At the PBEsol level, WMoCSi in Pmm2 shows a lowest optical phonon frequency at Γ (imaginary shown as negative) of 116.4 cm-1.

At the MS1 level, strontium scandate (SrSc$_{2}$O$_{4}$) in Ama2 shows an E$_{f}$ of -3.28 eV/atom.

At the BEEF-vdW level, ScHfP$_{2}$ in P4/mmm shows an elastic stiffness constant C$_{13}$ of 38.48 GPa, an elastic stiffness constant C$_{33}$ of 293.2 GPa, an elastic stiffness constant C$_{44}$ of 56.93 GPa, an orientationally averaged unscreened plasma frequency of 5.407 eV, an ω$_{p}$ (basal plane) of 5.361 eV and a c-axis Drude plasma frequency of 5.496 eV.

According to r2SCAN, In3Al2GaN6 in C2/m has an isotropic aggregate V$_{S}$ of 4.242 km/s and a Debye temperature (elastic) of 638.1 K.

At the PET-OMat-S (machine-learned potential) level, Ni$_{3}$PdSi$_{8}$ in Pm-3m shows an average volume per atom of 14.1 Å³ per atom.

According to r2SCAN, BSi$_{2}$As in I-42d (remark: without LO-TO splitting) has a highest phonon wavenumber at q = 0 (without LO–TO splitting) of 755 cm-1.

At the MACE-MPA-0 (machine-learned potential) level, TiNi5 in Cmmm (-3% uniaxial strain along [001]) shows a strain energy per atom of 4.572 meV atom⁻¹ and a σ$_{uniaxial}$ (tensile > 0) of -4.219 GPa.

At the rVV10 level, Hf$_{2}$TaSe$_{4}$Te$_{2}$ in P3m1 (+1% [1-100] uniaxial strain) shows a lowest optical phonon frequency at Γ (imaginary shown as negative) of 17.85 cm-1.

According to HSE06, Ba$_{3}$Zn$_{3}$SbAs$_{2}$H$_{3}$ in R3 has a calculated minimum direct energy gap of 1.964 eV.

According to r2SCAN, LaMg$_{4}$Ge$_{3}$ in P4/mmm (in the SrMg$_{4}$Ge$_{3}$ lattice) has a density of electronic states g(E) within roughly 0.2 eV on either side of the Fermi level of 0.323 states/eV per atom.

According to r2SCAN, MnCo$_{4}$Ga$_{3}$ in R-3m ((0001) in-plane biaxial strain of -3.6%, no out-of-plane cell relaxation) has a density of electronic states g(E) within roughly 0.2 eV on either side of the Fermi level of 0.494 states/eV per atom, an electron spin polarization in an energy window around E$_{F}$ of 38.01 %, a maximum spin magnetic moment on a single atom of 3.177 μB, a strain energy per atom of 47.88 meV atom⁻¹ and a half-trace of the in-plane stress tensor (compression negative) of -20.01 GPa.

According to PBEsol, Pt4NiAu in P4/mmm has a lowest optical phonon frequency at Γ (imaginary shown as negative) of 55.55 cm-1.

At the HSE06 level, SrMoSe$_{4}$ in I4$_{1}$/a shows a calculated minimum direct energy gap of 1.044 eV.

According to LDA, MgBiO$_{3}$ in R-3 (under biaxial strain of +1% in the (10-10) plane) has a strain energy per atom of 1.837 meV atom⁻¹ and a half-trace of the in-plane stress tensor (compression negative) of 2.179 GPa.

At the HSE06 level, Mg$_{2}$Hg$_{3}$Se$_{3}$Te$_{2}$ in R3m shows an average volume per atom of 30.7 Å³ per atom.

At the HSE06 level, Sr$_{3}$InO in Pm-3m (under biaxial strain of -2% in the (001) plane) shows a density of electronic states g(E) within roughly 0.2 eV on either side of the Fermi level of 0.590 states/eV per atom and a half-trace of the in-plane stress tensor (compression negative) of -0.870 GPa.

According to PBEsol, Ba$_{3}$B$_{2}$Sn$_{3}$O$_{12}$ in P-62m has an elastic stiffness constant C$_{33}$ of 228.8 GPa, an elastic stiffness constant C$_{44}$ of 30.77 GPa, a Poisson's ratio (Hill) of 0.346, a polycrystalline longitudinal sound velocity of 5.795 km/s, an isotropic aggregate V$_{S}$ of 2.809 km/s and a Debye temperature (elastic) of 391.7 K.

At the PBEsol level, SrCrO4 in I41/amd shows an incompressibility of 66 GPa.

According to r2SCAN, Sr4Mg4SiGe3 in Pm has an E$_{f}$ of -0.59 eV/atom.

At the RS-DDH level, Sr2Bi2O2S3 in C2/m shows a calculated bandgap energy of 2.23 eV.

According to HSE03, ScZr$_{3}$Ga$_{2}$ in P-4m2 has a calculated bandgap energy of 0.00 eV.

According to N12-SX, CsAgSe in P6$_{3}$/mmc has a calculated minimum direct energy gap of 1.131 eV.

At the r2SCAN level, BeCdZn$_{2}$Se$_{4}$ in Cm (remark: without LO-TO splitting) shows a highest phonon wavenumber at q = 0 (without LO–TO splitting) of 487 cm-1.

At the LDA level, tin monoxide (SnO) in Fm-3m shows an average volume per atom of 15.7 Å³ per atom. In the lab, SnO (P4/nmm) shows a volume of 17.46 Å³/atom (diffraction).